Computed values

* hexagonal Al₃Ni₂PdY₃ (space group P6̄): GGA-PBE V/N 18.9 A^3/atom
* alpha-quartz silicon dioxide, (0001) surface, 12.7 Å thick film: MACE-MPA-0 (machine-learned potential) surface energy σ 2.19 J/m²; vs measured: SiO2 (quartz, P3121): mean surface energy 0.78 J/m² (powder)
* rhombohedral ordered Ga₀.₅Al₁.₅O₃ (space group R3), Cd_Ga, on 1 of 4 sublattice sites: r²SCAN total spin magnetic moment of the cell 1 μB, maximum spin magnetic moment on a single atom 0.116 μB
* tetragonal ordered Hf₀.₇₅Ti₀.₂₅O₂ (space group I4̄2m): MACE-MPA-0 (machine-learned potential) ΔHf -3.56 eV per atom
* rhombohedral AlInS₃ (space group R3c), (112̄0) surface, 12.6 Å thick film: PBE+D3 theoretical band gap Eg 1.10 eV
* cubic triiron silicide (space group Fm3̄m), (110) surface, 7.8 Å thick film: GGA-PBEsol avg. NN distance rNN 2.394 Å, extent of the slab's atomic coordinates along the surface normal 6.011 Å, minimum distance between any two atoms 2.383 Å
* HfZrS4 (space group P-3m1), Sb substituting for Zr, 1 in 4: HSE theoretical energy gap between occupied and unoccupied states 0.000 eV
* tetragonal In₃PSb₂ (space group I4̄m2): GGA-PBE length of lattice vector a 4.535 Å, unit cell dimension c 19.20 Å, theoretical density 5.203 g/cm3, avg. NN distance rNN 2.748 Å, minimum distance between any two atoms 2.659 Å
* 3C-aluminum nitride: GGA-PBEsol V/N 10.5 A^3/atom; vs measured: AlN (P63mc): volume 10.43 Å³/atom (diffraction)
* platinum, V_Pt[0], 27-atom cell, chemical potentials of the pure elements: GFN1-xTB (tight binding) E_form -0.34 eV; vs measured: Pt (Fm-3m): vacancy formation energy 1.54 eV (single crystal, bulk vacancy, from islands on (111) surface, island size change kinetics)
* monoclinic CGe₅Si₅Sn (space group Pm): GGA-PBE (remark: doubtful: it includes the strain energy of another functional's geometry) energy relative to the composition-weighted average of SnSi₅Ge₆ and SnSi₅C₆ in their Pm forms 196.6 meV atom⁻¹
* monoclinic lanthanum disilicate (space group P2₁/m), Cl_O (site 4 of 5), on 1 of 28 sublattice sites: PBE0@PBE theoretical largest gap near EF 5.822 eV, theoretical energy gap between occupied and unoccupied states 1.599 eV, total spin magnetic moment of the cell 0.999 μB, maximum spin magnetic moment on a single atom 0.129 μB